Calculated properties

CdZn₅O₆ (space group P3m1) by PBE (remark: doubtful: the gap is so narrow that the bands may be inverted) -> electron effective mass m* 0.08 m_0
ZrTi₂VSi₈ (space group Pmm2) by r²SCAN -> volume per atom 15 A^3/atom
europium monoxide (EuO) (space group Fm3̄m), -0.5% strain applied along the [111] axis by PBE -> a-axis length 5.052 Å, ρ 8.651 g cm⁻³, mean nearest-neighbour (NN) spacing 2.526 Å, shortest Eu–neighbor distance in the first coordination shell 2.526 Å, longest Eu bond length in the first coordination shell 2.526 Å, average lateral strain 0.116 %; vs measured: unstrained EuO (halite, Fm-3m): density 8.25 g/cm³ (calculated from molar volume); unstrained EuO (rock salt, Fm-3m): a = 5.144 Å (300 K)
MgZn₂O₃ (space group Cmc2₁), +3% biaxial strain in (001), no Poisson relaxation by LDA -> harmonic average of the effective mass of holes over crystal directions 0.705 m_0
ordered Sc₀.₇₅In₀.₂₅N (space group Cmmm), biaxially strained by +1.2% in the (001) plane by HSE06 -> calculated bandgap 1.8 eV
fcc tin, -1.2% strain applied along the [111] axis by PBEsol (remark: doubtful: the k-mesh, or the interpolation on it, may be too coarse) -> a-axis length 4.743 Å, ρ 7.391 g cm⁻³, mean nearest-neighbour (NN) spacing 3.332 Å, shortest Sn–neighbor distance in the first coordination shell 3.332 Å, longest Sn bond length in the first coordination shell 3.375 Å, average lateral strain 0.729 %; vs measured: unstrained Sn (body-centred tetragonal, I41/amd): density 7.28 g/cm³
ordered In₀.₅Ga₀.₅N (space group P3m1) by PBEsol -> elastic constant C33 309.5 GPa, elastic constant C44 59.83 GPa
CuRuRhNi (space group F4̄3m) by PET-OMat-S (machine-learned potential) -> E_form 0.3 eV per atom
BaPd₅ (space group P6/mmm), lattice parameters set to CaPd₅ values by MACE-MPA-0 (machine-learned potential) -> G_H 48.27 GPa, Hill-averaged Young's modulus 127.5 GPa, elastic constant C11 172.7 GPa, elastic constant C12 89.49 GPa, elastic constant C13 83.29 GPa, elastic constant C33 212.7 GPa
manganese(II) chloride (MnCl₂), 2D form, lattice parameters set to CoCl₂ values by HSE06 -> E_vac − E_VBM 7.3 eV
ScInGa₂O₆ (space group R3), biaxially strained by +2.4% in the (0001) plane by MACE-MPA-0 (machine-learned potential) -> strain energy 13.79 meV per atom, average of the two in-plane principal stresses (tension taken as positive) 8.000 GPa
cubic perovskite yttrium orthoaluminate by PBEsol -> harmonic average of the effective mass of holes over crystal directions 0.723 m_0, G_H 148.2 GPa, Hill-averaged Young's modulus 362.0 GPa, elastic constant C11 404.8 GPa, elastic constant C12 122.0 GPa
ordered TiS₁.₅Se₀.₅, 2D form, uniaxially strained by +2% along a shortest lattice vector, transverse dimensions unchanged by PBE -> E_vac − E_VBM 6.5 eV
SnBiSbTe4, sheet by LDA -> calculated bandgap 0.6 eV
ordered Hf₀.₇₅Ti₀.₂₅S₂ (space group P3̄m1) by HSE06 -> calculated bandgap 1.2 eV
CdBiO2Cl (space group P21/m), -1% uniaxial strain along [001] by PBE+D3(BJ) -> volume per atom 19 A^3/atom; vs measured: unstrained CdBiO2Cl (P21/m): volume 18.65 Å³/atom (293 K, diffraction)